Computed values

According to an optimally tuned hybrid (PBE-based), Sc₃O₃(BO₃) in Cm, no. 8 has a calculated band gap indirectness (E_dir − E_g) from the optimally tuned hybrid of 0.06 eV, a short-range HFX fraction α_SR (tuned) of 25.9 % and a spread Ω of the Wannier function used in the optimal tuning of 1.17 Å².

At the DFT-r2SCAN level, Na₂SO₄ in Fd-3m, no. 227 shows a ΔE_f of -1.87 eV/atom. Experiment gives Na2SO4 (Fddd) a formation enthalpy of -1380 kJ/mol, or -2.043 eV/atom (298.15 K).

At the r2SCAN+U level, Tl₂Mn₃F₈ in R-3m, no. 166 shows a volume of 17.9 Å3/atom.

According to r2SCAN+rVV10, La3Au3Sb4 in I-43d has a volume of 26.2 Å3/atom.

At the AMSET (on r2SCAN's bands) level, Hg₃CrO₆ in P-1, no. 2 shows a photodiode electron mobility μ_n of 12.3 cm2/V·s and a photodiode hole mobility μ_h of 1.1 cm2/V·s.

According to r2SCAN+rVV10, CdZnTe₂ in P-4m2, no. 115 has a shear modulus of 18 GPa and a modulus of elasticity in tension of 48 GPa.

At the r2SCAN+rVV10 level, the Ag₃TaSe₄(100) surface in P-43m, no. 215 (remark: may be polar) shows a surface energy of 0.56 J/m2.

According to isotropic Eliashberg theory in r2SCAN, Zr₄Rh₇Si₆ in Im-3m, no. 229 has an isotropic Eliashberg T_c (r2SCAN, SOC-corrected where applicable) of 0.2 K.

According to a model fitted to full electron-phonon transport (PBEsol, on bands fitted to HSE06's, with spin-orbit coupling), defect chalcopyrite ZnGa₂Te₄ in I-4, no. 82 has a highest direction-averaged hole power factor (PF), modeled by a fit to full matrix elements of 14 μW/(cm K²).

At the r2SCAN+rVV10 level, the SrZrO₃(100) surface in Pnma, no. 62 shows a surface energy of 1.53 J/m2.

According to G0W0@r2SCAN, 8H-SiC in P6₃mc, no. 186 has a calculated G0W0+SOC direct band gap of 4.21 eV and a calculated difference between the direct and fundamental band gaps (G0W0+SOC) of 1.19 eV.

At the Boltzmann equation in the hybrid HSE06 level, CaZrGe₂O₇ in C2, no. 5 shows a HSE06 average phonon linewidth-to-frequency ratio at 300 K of 10.8 %.

According to DFT-r2SCAN, SrNi₂Sb₂ in I4/mmm, no. 139 has a density ρ of 7.00 g/cm^3, a signed distance to the hull of all other phases (positive above) of 12 meV per atom, an E_coh of 3.80 eV/atom and a DOS(E_F) of 0.46 per eV per atom.

At the Boltzmann equation in the hybrid HSE06 level, Ca₂Hf₇O₁₆ in R-3, no. 148 shows a κ_C/(κ_P + κ_C) at 300 K (phonon BTE, HSE06) of 14.39 %, a κ_ph anisotropy ratio (max/min, 300 K, HSE06-BTE) of 1.05, a κ_L along the lowest-κ_L direction (HSE06, 300 K) of 4.27 W/m·K, a HSE06-BTE average phonon linewidth normalized by frequency at 300 K of 2.82 % and an orientationally averaged κ_ph at T = 300 K from the BTE with HSE06 force constants of 4.42 W/m·K.

At the rev-vdW-DF2 level, rhombohedral Bi₂Te₃ shows a volume of 34.9 Å3/atom. Experiment gives it a volume of 33.87 Å³/atom (diffraction).

According to DFT-HSE06, Cu₂HgSnTeS₃ in Cm, no. 8 has a net spin moment of 0.00 μB per atom.

At the r2SCAN, without spin-orbit coupling, over all directions level, Lu2GeI2 in R-3m shows a m_e* of 0.37 m₀.

At the fully quasi-harmonic phonons in HSE06 (with r2SCAN's k-mesh correction) level, ZnInAlO₄ in Cmcm, no. 63 shows an average linear thermal expansion coefficient at 300 K (HSE06, full QHA) of 5.0 ppm/K.

At the HSE06 with spin-orbit coupling level, Bi₄TeS₅ in C2/m, no. 12 shows an E_inv (HSE06, negative for inverted bands) of 0.30 eV, a SOC-included electronic gap at the HSE06 level of 0.30 eV and a topological energy gap from the HSE06 hybrid functional of 0.00 eV.

At the r2SCAN+rVV10 level, the InGaP₂S₈(013) surface in P222, no. 16 (remark: may be polar) shows a surface energy of 0.31 J/m2.

According to DFT-r2SCAN, SrTi₂O₅ in Cmcm, no. 63 has a shear modulus of 56 GPa and a modulus of elasticity in tension of 148 GPa.

At the DFT-r2SCAN level, D019 Mn₃Sn shows a ΔE_f of -0.04 eV/atom.

At the DFT-r2SCAN level, the (102) surface of Cr3Rh7 in Amm2 shows a surface energy of 2.34 J/m2.

At the DFT-r2SCAN level, MnNi₂ in I4₁/amd, no. 141 shows a ΔE_f of -0.19 eV/atom.